Calculations on Br7CeTl3 (space group Cm) with r²SCAN+rVV10 yield a volume of 35 Å³/atom.
Calculations on Ga2Po5 (space group I4/m) with r²SCAN+rVV10 yield a volume of 34 Å³/atom.
With DFT (r2SCAN), we obtain for Ca2TaIr3 (space group P63/mmc) a volume of 19 Å³/atom.
With r²SCAN+rVV10, we obtain for C11H13N5O4 (space group P21) a volume of 9 Å³/atom.
Calculations on NaO4RbSb2 (space group C2) with DFT (r2SCAN) yield a volume of 20 Å³/atom.
Calculations on Te3Se (space group Pmmn) with r²SCAN+rVV10 yield a volume of 30 Å³/atom.
With r²SCAN+U+rVV10, we obtain for CoHPO3·H2O (space group Pca21) a volume of 10 Å³/atom. Experiment gives it a volume of 10.02 Å³/atom (diffraction).
Calculations on FInO (space group P41212) with DFT (r2SCAN) yield a volume of 14 Å³/atom. In experiments on FInO (Fddd), the volume is 12.48 Å³/atom (diffraction).
With DFT (r2SCAN), we obtain for O6TeThTl2 (space group Fm-3m) a volume of 15 Å³/atom.
With DFT (r2SCAN), we obtain for GaLa4Ru (space group C2/c) a volume of 30 Å³/atom.
With DFT (r2SCAN), we obtain for CoGePt6 (space group Fmmm) a volume of 15 Å³/atom.
With r²SCAN+rVV10, we obtain for ordered LaSb0.25As0.75 (space group Pmmm) a volume of 31 Å³/atom.
With r²SCAN+rVV10, we obtain for Rb3Dy3TeS8 (space group R-3m) a volume of 28 Å³/atom.
With r²SCAN+rVV10, we obtain for Am2Bi (space group I4/mmm) a volume of 32 Å³/atom.
Calculations on CsGeO2RbSe (space group C2/m) with r²SCAN+rVV10 yield a volume of 26 Å³/atom.
With DFT (r2SCAN), we obtain for AgPd6Sc (space group P4/mmm) a volume of 16 Å³/atom.